DFT results

* tetragonal sodium ferrite (I-42d, no. 122): r2SCAN+U net spin moment 0.00 μB/atom [lab value: NaFeO2 (R-3m): saturation moment per atom 1.25 μB (in a saturating field, pulsed-field magnetization to 25 T)]